Crystal; Symmetry; Case; Functional; Elastic Debye temperature [K]; experimental value
SnSrS2; P21/c; -; PET-OMat-S (machine-learned potential); 230.4; -
cubic perovskite lead titanate; -; Pmmm initial structure; DFT-PBEsol; 497.5; PbTiO3 (P4mm): Debye temperature 337 K (polycrystal, calorimetric, specific heat)